Calculations on IrPtGe₂ (Pmn2₁) with DFT (PBEsol) yield an average volume per atom of 15.7 Å³/atom. Calculations on 3C-SiC (ε_biax = -3% in the (111) plane) with GLLB-SC yield a computed electronic band gap of 2.23 eV. In experiments on unstrained SiC (cubic, F-43m), the band gap is 2.39 eV (300 K). With PET-OMat-S (machine-learned potential), we obtain for Sr₂ZrTaO₆ (P4/mmm) a minimum optical phonon frequency ω_min at the Γ point (imaginary modes negative) of 45.48 1/cm. With PET-OMat-S (machine-learned potential), we obtain for Ti₃Mo₂N₅ (R-3m) a minimum optical phonon frequency ω_min at the Γ point (imaginary modes negative) of 94.92 1/cm. With revTPSS, we obtain for YGa₂AlN₄ (Pm) (uniaxial strain ∥ [100]: +1.6%) a computed electronic band gap of 1.34 eV. Calculations on Cu₂InAlS₄ (I-4) (ε_biax = -1% in the (001) plane) with PET-OMat-S (machine-learned potential) yield a total energy per atom referenced to zero strain of 1.024 meV/atom and a direction-averaged in-plane stress σip (positive for tension) of -0.809 GPa. Calculations on TaNbB2 (Cc) with PET-OMat-S (machine-learned potential) yield a modulus of rigidity (Hill average) of 200.3 GPa, an E_Hill of 481.3 GPa, a highest zone-center phonon frequency of the computed cell of 630.6 1/cm and a relative energy vs. Amm2 ordering of 1.109 meV/atom. With DFT (PBEsol), we obtain for CsInCl₄ (P4₂/nmc) (at 8 gigapascals) an average volume per atom of 27.0 Å³/atom. Calculations on GeCSe₄ (C2/m) (at 1.5 gigapascals) with DFT (PBE) yield a computed electronic band gap of 0.00 eV. With GW (G0W0@PBE), we obtain for Li₃N (P6/mmm) a computed electronic band gap of 1.68 eV. In experiments on Li3N (P6/mmm), the band gap is 2.2 eV (300 K). With MACE-MPA-0 (machine-learned potential), we obtain for Ge₃Si₃N₈ (Pm) (ε_biax = +1.2% in the (100) plane) an average volume per atom of 11.8 Å³/atom. With DFT (PBEsol), we obtain for Cs3BrI2 (P4/mmm) (+1.5% biaxial strain in the (001) plane) an out-of-plane strain ε⊥ for the (001) orientation of -0.733 %. With PBE+U, we obtain for CsFeGaF6 (Imma) a lattice parameter a of 7.402 Å, a unit-cell edge length b of 7.549 Å and a c of 10.62 Å. Calculations on K₂W₃O₉ (P-3m1) with DFT (PBEsol) yield an average volume per atom of 12.6 Å³/atom. Calculations on Si (Ia-3) (ε_biax = +3% in the (001) plane) with PET-MAD-S 1.6 (machine-learned potential) yield a total energy per atom referenced to zero strain of 19.25 meV/atom and a direction-averaged in-plane stress σip (positive for tension) of 5.373 GPa. With DFT (PBE), we obtain for L12 TiCo3 (Pm-3m) (remark: without LO-TO splitting) a top zone-centre optical mode of 280 1/cm. Calculations on K₂BiNbO₆ (Pmm2) with r2SCAN meta-GGA yield a mass per unit volume of 5.722 g/cc, a ⟨dNN⟩ of 2.150 Å, a lattice parameter a of 4.083 Å, a unit-cell edge length b of 8.143 Å, a c of 4.156 Å and a ⟨dNN⟩ (Bi site, 6-fold coordination) of 2.079 Å. With Tersoff (force field), we obtain for Ge5Si7 (Cm) a minimum optical phonon frequency ω_min at the Γ point (imaginary modes negative) of 109.0 1/cm. With HSE06@PBE, we obtain for GaAl₄As₅ (I-4) a computed electronic band gap of 2.15 eV. With DFT-LDA, we obtain for HfNbN₂ (C2/m) (atomic ordering with R-3m symmetry) an average DOS within approximately ±0.4 eV of the Fermi level of 0.344 states/eV per atom. With MACE-MPA-0 (machine-learned potential), we obtain for InAlO₃ (R3c) (ε_biax = -1% in the (0001) plane) an average volume per atom of 10.4 Å³/atom. With DFT (PBEsol), we obtain for In (Im-3m) an average DOS within approximately ±0.2 eV of the Fermi level of 0.454 states/eV per atom, an average Fermi velocity of 15.36 10⁵ m/s, a C11 of 42.20 GPa, a C12 of 45.03 GPa and a C44 of 12.06 GPa. Calculations on C15 HfNi2 (Fd-3m) with optB88-vdW yield an average volume per atom of 13.7 Å³/atom. Measurements on HfNi2 (Fd-3m) find a volume of 13.72 Å³/atom (diffraction). Calculations on wurtzite AlN (P6₃mc) with revPBE yield an average volume per atom of 10.7 Å³/atom. Measurements on AlN (P63mc) find a volume of 10.43 Å³/atom (diffraction).